Calculations on HgSnSe (Cmme) with DFT (PBEsol) yield a R(589 nm) of 63.59 %, an index of refraction at 589 nm of 4.284, an Im(ñ) at 589 nm of 4.376, an index of refraction at 193 nm of 0.958 and an Im(ñ) at 193 nm of 1.669.

With DFT (PBEsol), we obtain for InAu$_{2}$Bi (Amm2, #38) an average volume per atom of 22.3 A^3/atom.

With BLYP, we obtain for SrCaMo$_{2}$O$_{8}$ (I-4, #82) (1/1 superlattice) (remark: doubtful) a m$_{h}$* (harmonic average over directions) of 2.408 m₀.

With DFT-LDA, we obtain for LaRhIn$_{2}$ (Cmcm, #63) an electronic DOS in a window of about ±0.4 eV centered on the Fermi energy of 0.478 states/eV per atom.

Calculations on NbWB$_{4}$ (R3m, #160) (1/1 superlattice) with MGGAC yield an electronic DOS in a window of about ±0.4 eV centered on the Fermi energy of 0.230 states/eV per atom.

Calculations on Y$_{2}$Si$_{3}$Ge$_{3}$ (Amm2, #38) (1/1 superlattice) with AM05 yield an electronic DOS in a window of about ±0.4 eV centered on the Fermi energy of 0.331 states/eV per atom.

With r2SCAN meta-GGA, we obtain for Ba3PtAu8 (R-3m) a ρ$_{calc}$ of 13.18 g cm⁻³, a ⟨d$_{NN}$⟩ of 2.989 Å, a lattice parameter a of 5.750 Å, a unit-cell parameter c of 28.82 Å and an Au–neighbour distance averaged over the 6 closest atoms of 2.889 Å.

Calculations on Ag$_{2}$Au$_{2}$SnGeO$_{4}$ (P-1, #2) (2/2 superlattice) with SevenNet-l3i5 (machine-learned potential) yield an average volume per atom of 16.5 A^3/atom.

Calculations on GeC (Cmmm, #65) with DFT-LDA yield a theoretical E$_{gap}$ of 0.22 eV.

With rSCAN, we obtain for Rh$_{6}$IrPt (P4/mmm, #123) (1/1 superlattice) an electronic DOS in a window of about ±0.4 eV centered on the Fermi energy of 1.341 states/eV per atom.

With SevenNet-0+D3(BJ) (machine-learned potential), we obtain for AgGaSeS (Pmm2, #25) (1/1 superlattice) an average volume per atom of 22.8 A^3/atom.

Calculations on SiGeS$_{4}$ (Pc, #7) (2/2 superlattice) with r2SCAN meta-GGA yield a bulk modulus B$_{0}$ of 27 GPa.

Experiment gives PtGe2 (Pnnm) a = 5.779, b = 6.197, c = 2.914 Å (diffraction, on the paper's own axes). With r2SCAN meta-GGA, we obtain for PtGe$_{2}$ (Pnnm, #58) a lattice parameter a of 5.769 Å, a cell length b of 6.219 Å, a unit-cell parameter c of 2.963 Å, a ρ$_{calc}$ of 10.63 g cm⁻³, a ⟨d$_{NN}$⟩ of 2.505 Å and a Pt–neighbour distance averaged over the 6 closest atoms of 2.536 Å.

Calculations on NaLiTiCrSe$_{4}$ (P2, #3) (2/2 superlattice) with DFT (PBEsol) yield an average volume per atom of 19.4 A^3/atom.

Calculations on RhPtAg (P2/m, #10) (1/1 superlattice) with revTPSS yield an average volume per atom of 15.0 A^3/atom.

When MnCoSi (Pnma) is measured, the ordered moment is 2.2 μB (for Mn, roughly, in the non-collinear state). With HSEsol, we obtain for MnCoSi (P6$_{3}$/mmc, #194) an electronic DOS in a window of about ±0.4 eV centered on the Fermi energy of 0.239 states/eV per atom, a spin polarization near the Fermi level of 0.14 % and a maximum local spin moment of 3.631 μB.

Calculations on ZnSiSbAs (Pc, #7) (2/2 superlattice) with r2SCAN meta-GGA (remark: doubtful) yield an effective mass of electrons of 0.11 m₀.

Calculations on Ba2Ca4SeTe5 (C2/m) with PET-OMAD-S+D3(BJ) (machine-learned potential) yield a Voigt–Reuss–Hill shear modulus of 23.70 GPa, a Young's modulus (Voigt–Reuss–Hill average) of 59.73 GPa, a maximum phonon frequency at Γ (simulation cell) of 208.5 cm-1, an isotropic Poisson ratio (VRH) of 0.260, an isotropic aggregate V$_{P}$ of 3.835 km s⁻¹ and a polycrystalline shear wave velocity of 2.184 km s⁻¹.

With r2SCAN meta-GGA, we obtain for LuNi$_{2}$Sb (P6$_{3}$/mmc, #194) an average volume per atom of 16.7 A^3/atom.

With PET-MAD-S 1.6 (machine-learned potential), we obtain for LaYIr$_{2}$As$_{2}$ (Pmm2, #25) (2/2 superlattice) an average volume per atom of 21.2 A^3/atom.

With EAM (force field), we obtain for Mo$_{2}$Ag$_{2}$CuAl$_{3}$ (P4mm, #99) a Voigt–Reuss–Hill shear modulus of 31.28 GPa, a Young's modulus (Voigt–Reuss–Hill average) of 84.63 GPa, an elastic stiffness c11 of 121.8 GPa, an elastic stiffness c12 of 87.66 GPa, an elastic stiffness c13 of 82.31 GPa and an elastic stiffness c33 of 114.9 GPa.

Calculations on Fe3CoPdPt (P2/m) (2 + 2 superlattice) with r2SCAN meta-GGA yield an electronic DOS in a window of about ±0.4 eV centered on the Fermi energy of 0.498 states/eV per atom, a spin polarization near the Fermi level of -51.29 % and a maximum local spin moment of 3.115 μB.

With HISS, we obtain for MgLaCu$_{2}$ (P6$_{3}$/mmc, #194) a theoretical E$_{gap}$ of 0.00 eV.

With PET-OMat-S (machine-learned potential), we obtain for MgZrCo$_{2}$Ni$_{2}$ (Imm2, #44) (1/1 superlattice) a bulk modulus B$_{0}$ of 141 GPa.